[DFT-PBE] Ho7Co4InGe12 [#83]: volume per atom = 18.7 Å3/atom; vs experiment: volume = 18.57 Å³/atom (293 K, diffraction)
[DFT-PBEsol] Li2TiTeO6 [#146] (remark: doubtful: two programs disagree under PBEsol): direction-averaged hole mass mh (harmonic mean) = 2.336 m0
[optB88-vdW] CaSnO2 [P4mm] (remark: doubtful: the cell is unstable against strain in DFT): C11 = 56.47 GPa, C12 = 77.23 GPa, C13 = 18.43 GPa, C33 = 21.27 GPa, C44 = 1.08 GPa
[DFT-PBE] GeY2S4 [#119], uniaxial [001] strain of +1.5%: lattice parameter a = 5.493 angstrom, c-axis length = 11.16 angstrom, ρ = 3.735 g/cm³, mean nearest-neighbour (NN) spacing = 2.730 angstrom, min. S–1NN distance = 2.722 angstrom, longest S bond length in the first coordination shell = 2.848 angstrom